Calculated properties

Within r²SCAN, Y$_{2}$Ni$_{3}$Cu (P6$_{3}$/mmc, no. 194) is found to have a bulk modulus B$_{0}$ of 118 GPa. Within r²SCAN, Sc$_{8}$PtZn$_{2}$ (C2/m, no. 12) is found to have a net spin moment of 0.13 μ_B/atom. Ba$_{2}$La$_{2}$Sb$_{2}$O (I4/mmm, no. 139) was studied in r2SCAN+rVV10, where its bulk modulus B$_{0}$ equals 50 GPa. CsYbInSe$_{3}$ (Cmcm, no. 63) was studied in r2SCAN+rVV10, where its magnetic moment on the ytterbium atom equals 0.13 μB. Within r²SCAN, SrAg$_{3}$Ga$_{9}$ (C2/m, no. 12) is found to have an EFG V$_{zz}$ (Sr) of 1.13 ×10²¹ V/m², an asymmetry parameter of the electric field gradient at Sr of 0.57, a magnitude of C$_{Q}$(Sr) of 8.33 MHz and a highest-frequency Sr NQR line of 1.35 MHz. Within r2SCAN+rVV10, β-Sb$_{2}$Te$_{3}$ (C2/m, no. 12) is found to have a calculated electronic band gap E$_{g}$ with SOC included of 0.00 eV. In experiments on Sb2Te3 (R-3m), the band gap is 0.28 eV. Within r²SCAN, SrZnP (Pnma) is found to have an optical dielectric constant (real part, 633 nm) of 6.6 and an imaginary part of the relative permittivity at 633 nm of 4.1. Within r²SCAN, YPd3Au9 (C2/m) is found to have a cell volume per atom of 18.4 Å^3/atom. Within r2SCAN shifted to the HSE06 gap with spin–orbit coupling, K$_{2}$BiWO$_{4}$(PO$_{4}$) (Ibca, no. 73) is found to have an a-axis refractive index at 589 nm of 1.83, an index of refraction for b-polarized light (589 nm) of 1.86 and a refractive index along the c axis at 589 nm of 1.83. Ba$_{2}$LaGaSe$_{5}$ (P-1, no. 2) was studied in r2SCAN+rVV10, where its pressure coefficient of the band gap dE_g/dP equals -76.3 meV/GPa, its calculated band gap volume deformation potential equals 2.73 eV, its calculated volume deformation potential of the minimum direct band gap equals 2.63 eV and its hydrostatic bulk modulus equals 35.8 GPa. Mn$_{3}$Ga$_{4}$ (C2/m, no. 12) was studied in r²SCAN, where its density of states at the Fermi energy equals 0.48 per eV per atom. MgHfCu$_{2}$ (P4/mmm, no. 123) was studied in r²SCAN, where its modulus of rigidity (G) equals 44.2 GPa, its Young's modulus equals 114 GPa, its Poisson coefficient equals 0.29, its calculated density equals 8.44 g/cc, its hydrostatic bulk modulus equals 90.2 GPa and its universal anisotropy index (5G_V/G$_{R}$ + K$_{V}$/K$_{R}$ − 6) equals 1.0. Sr$_{2}$MgPd$_{4}$P$_{3}$ (P-4m2, no. 115) was studied in r²SCAN, where its optical dielectric constant (real part, 633 nm) equals -3.3 and its imaginary part of the relative permittivity at 633 nm equals 11. Ca$_{2}$Mg$_{3}$Ga (Cm, no. 8) was studied in r²SCAN, where its mean Bader atomic volume of calcium equals 17.3 Å3, its mean Bader atomic volume of magnesium equals 25.6 Å3 and its mean Bader atomic volume of gallium equals 50.5 Å3. Sc$_{4}$Ir$_{3}$Ag (R-3m, no. 166) was studied in r²SCAN, where its ε$_{2}$ at 3 eV excluding the intraband (Drude) term equals 7.9 and its ε$_{2}$ at 5 eV excluding the intraband (Drude) term equals 12. Within r2SCAN+rVV10, SrLaBi2S6 (P21/c) is found to have a mean net atomic charge of Sr from Bader analysis of 1.57 e, a mean net atomic charge of La from Bader analysis of 1.92 e, a mean net atomic charge of Bi from Bader analysis of 1.31 e and a mean net atomic charge of S from Bader analysis of -1.02 e.